First-principles data

Q: What does AM05 give for tetragonal ZrTiPt intermetallic (P4/nmm)?
A: The density of states within about 0.2 eV of the Fermi energy is 0.620 states/eV per atom.

Task: estimate the MS0 result for WC-type MoN (P-6m2) (+3.6% shear strain between [11-20] and [0001]).
Answer: density of states within about 0.2 eV of the Fermi energy 0.537 states/eV per atom, avg. Fermi velocity v<sub>F</sub> 6.334 10⁵ m/s, E<sub>strained</sub> − E<sub>unstrained</sub> 4.911 meV per atom and shearing stress 4.583 GPa

Task: estimate the DFT (PBEsol) result for rhombohedral CGe<sub>9</sub> (R3m) (+1.6% strain along the [0001] axis, no transverse cell relaxation).
Answer: density of states within about 0.2 eV of the Fermi energy 0.088 states/eV per atom, E<sub>strained</sub> − E<sub>unstrained</sub> 2.793 meV per atom and σ<sub>uniaxial</sub> (tensile > 0) 2.636 GPa

Task: estimate the DFT (r2SCAN) result for rhombohedral CoNi<sub>3</sub> intermetallic (R-3m).
Answer: density of states within about 0.2 eV of the Fermi energy 1.061 states/eV per atom, avg. Fermi velocity v<sub>F</sub> 3.466 10⁵ m/s, spin polarization around the Fermi energy -73.69 % and maximum spin magnetic moment on a single atom 1.940 Bohr magnetons
In the lab, CoNi3 (alloy, Fm-3m) shows an ordered moment of 1.9 μB (for Co, neutron diffuse scattering).

Task: estimate the OFR2 result for tetragonal LuTa<sub>2</sub>Ru<sub>3</sub> intermetallic (P4/mmm).
Answer: density of states within about 0.2 eV of the Fermi energy 0.769 states/eV per atom

Q: What does hybrid DFT (HSE06) give for hexagonal calcium gallium silicide CaGa<sub>2</sub>Si<sub>2</sub> (P6<sub>3</sub>/mmc) (remark: doubtful)?
A: The density of states within about 0.2 eV of the Fermi energy is 0.298 states/eV per atom.

Q: What does hybrid DFT (HSE06) give for tetragonal W<sub>3</sub>V intermetallic (P4/mmm) (remark: doubtful)?
A: The density of states within about 0.2 eV of the Fermi energy is 0.298 states/eV per atom.

Q: What does DFT (LDA) give for tetragonal iron rhodium silicide FeRhSi<sub>2</sub> (P4/mmm) (in the FeCoSi<sub>2</sub> lattice)?
A: The density of states within about 0.2 eV of the Fermi energy is 0.715 states/eV per atom, the avg. Fermi velocity v<sub>F</sub> is 2.926 10⁵ m/s, the spin polarization around the Fermi energy is 40.01 % and the maximum spin magnetic moment on a single atom is 0.571 Bohr magnetons.

Q: What does DFT (PBEsol) give for Hf2CoP (Amm2)?
A: The density of states within about 0.2 eV of the Fermi energy is 0.977 states/eV per atom, the avg. Fermi velocity v<sub>F</sub> is 2.474 10⁵ m/s, the shear modulus (VRH average) is 84.84 GPa, the aggregate Young's modulus Y (VRH) is 220.0 GPa, the intraband plasma frequency ω<sub>p</sub> (isotropic average) is 3.461 eV and the ⟨ρλ⟩ (orientational average) is 11.38 10⁻¹⁶ Ω m².

Q: What does LAK give for rhombohedral vanadium molybdenum germanide V<sub>3</sub>Mo<sub>3</sub>Ge<sub>2</sub> (R32)?
A: The density of states within about 0.2 eV of the Fermi energy is 0.411 states/eV per atom.

Q: What does DFT (PBEsol) give for orthorhombic La<sub>2</sub>Ir<sub>2</sub>Ni intermetallic (Immm)?
A: The density of states within about 0.2 eV of the Fermi energy is 0.511 states/eV per atom, the shear modulus (VRH average) is 26.58 GPa, the aggregate Young's modulus Y (VRH) is 74.44 GPa, the intraband plasma frequency ω<sub>p</sub> (isotropic average) is 3.091 eV, the ⟨ρλ⟩ (orientational average) is 22.66 10⁻¹⁶ Ω m² and the Poisson's ratio ν<sub>H</sub> in the Hill approximation is 0.400.

Q: What does DFT (PBEsol) give for orthorhombic Cu<sub>2</sub>Se<sub>3</sub>Si (Imm2) (under 1 GPa)?
A: The density of states within about 0.2 eV of the Fermi energy is 0.103 states/eV per atom.

Task: estimate the BLYP result for tetragonal MnPt<sub>5</sub>Fe<sub>2</sub> intermetallic (I4/mmm) (remark: not the ground state).
Answer: density of states within about 0.2 eV of the Fermi energy 0.929 states/eV per atom, spin polarization around the Fermi energy -24.65 % and maximum spin magnetic moment on a single atom 3.590 Bohr magnetons

Q: What does DFT (LDA) give for cubic scandium gallium nitride Sc<sub>6</sub>Ga<sub>2</sub>N (Fm-3m)?
A: The density of states within about 0.2 eV of the Fermi energy is 0.718 states/eV per atom.

Q: What does DFT (PBEsol) give for tetragonal platinum zinc nitride Pt<sub>6</sub>Zn<sub>2</sub>N (P4/mmm) (in the Ni<sub>6</sub>Zn<sub>2</sub>N lattice)?
A: The density of states within about 0.2 eV of the Fermi energy is 0.324 states/eV per atom.

Task: estimate the hybrid DFT (HSE06) result for orthorhombic WRh<sub>2</sub> intermetallic (Immm).
Answer: density of states within about 0.2 eV of the Fermi energy 0.604 states/eV per atom, avg. Fermi velocity v<sub>F</sub> 6.020 10⁵ m/s, shear modulus (VRH average) 145.8 GPa, aggregate Young's modulus Y (VRH) 379.1 GPa, Poisson's ratio ν<sub>H</sub> in the Hill approximation 0.301 and longitudinal sound velocity v<sub>l</sub> (polycrystalline) 5.793 km/s

Q: What does SG4 give for cubic K2ScRuO6 (Fm-3m) (in the K2LaRuO6 lattice)?
A: The density of states within about 0.2 eV of the Fermi energy is 0.489 states/eV per atom.

Task: estimate the WC result for α-Sn (Fd-3m) (-1% axial strain in the [110] direction).
Answer: density of states within about 0.2 eV of the Fermi energy 0.081 states/eV per atom

Q: What does HISS give for CsCl-type RuSi (Pm-3m) (+3.38% [110]/[001] shear strain)?
A: The density of states within about 0.2 eV of the Fermi energy is 0.123 states/eV per atom, the E<sub>strained</sub> − E<sub>unstrained</sub> is 4.145 meV per atom and the shearing stress is 3.269 GPa.

Q: What does AM05 give for Ti4GaC2S (P-6m2)?
A: The density of states within about 0.2 eV of the Fermi energy is 0.286 states/eV per atom.

Q: What does DFT (PBEsol) give for tetragonal AuNi<sub>5</sub>Sn<sub>2</sub> intermetallic (I4/mmm) (remark: doubtful: the average over energy may be far from the value at the Fermi level itself, and can even change the other way)?
A: The density of states within about 0.2 eV of the Fermi energy is 0.518 states/eV per atom.

Task: estimate the hybrid DFT (HSE06) result for rhombohedral hafnium niobium carbide HfNbC<sub>2</sub> (R-3m) (biaxially strained by +1% in the (11-20) plane) (remark: doubtful: the average over energy may be far from the value at the Fermi level itself, and can even change the other way).
Answer: density of states within about 0.2 eV of the Fermi energy 0.276 states/eV per atom

Q: What does r2SCAN+rVV10 give for trigonal BIn<sub>2</sub>NZr<sub>4</sub> (P-3m1)?
A: The density of states within about 0.2 eV of the Fermi energy is 0.380 states/eV per atom.

Task: estimate the DFT (r2SCAN) result for monoclinic titanium molybdenum carbide Ti<sub>2</sub>Mo<sub>2</sub>C<sub>3</sub> (C2/m) (biaxially strained by +2.25% in the (001) plane).
Answer: density of states within about 0.2 eV of the Fermi energy 0.398 states/eV per atom, E<sub>strained</sub> − E<sub>unstrained</sub> 16.63 meV per atom and mean in-plane normal stress in the tension-positive convention 9.826 GPa

Task: estimate the DFT (PBEsol) result for VNbMoP3 (R3).
Answer: density of states within about 0.2 eV of the Fermi energy 0.488 states/eV per atom

Task: estimate the AM05 result for trigonal NbV<sub>5</sub> intermetallic (P-3m1).
Answer: density of states within about 0.2 eV of the Fermi energy 1.604 states/eV per atom

Q: What does hybrid DFT (HSE06) give for tetragonal CN<sub>3</sub>Nb<sub>2</sub>Zr<sub>2</sub> (P4mm)?
A: The density of states within about 0.2 eV of the Fermi energy is 0.283 states/eV per atom.

Task: estimate the DFT (LDA) result for CoIrGe2 (Pmn21) (+2% uniaxial strain along [010], other dimensions held).
Answer: density of states within about 0.2 eV of the Fermi energy 0.751 states/eV per atom

Q: What does HISS give for orthorhombic Y<sub>2</sub>Cu<sub>2</sub>In intermetallic (Immm)?
A: The density of states within about 0.2 eV of the Fermi energy is 0.515 states/eV per atom.

Q: What does DFT (PBEsol) give for TiPd (P4/nmm) (on the lattice of TiAg)?
A: The density of states within about 0.2 eV of the Fermi energy is 1.163 states/eV per atom, the avg. Fermi velocity v<sub>F</sub> is 2.280 10⁵ m/s, the intraband plasma frequency ω<sub>p</sub> (isotropic average) is 3.941 eV, the ħω_p,ab is 4.142 eV, the free-carrier plasma energy in the c direction is 3.504 eV and the ⟨ρλ⟩ (orientational average) is 10.83 10⁻¹⁶ Ω m².

Q: What does DFT (LDA) give for orthorhombic Zr<sub>5</sub>Sn intermetallic (Cmmm) (remark: doubtful: the average over energy may be far from the value at the Fermi level itself, and can even change the other way)?
A: The density of states within about 0.2 eV of the Fermi energy is 1.100 states/eV per atom.

Q: What does HISS give for Au?
A: The density of states within about 0.2 eV of the Fermi energy is 0.222 states/eV per atom and the avg. Fermi velocity v<sub>F</sub> is 17.28 10⁵ m/s.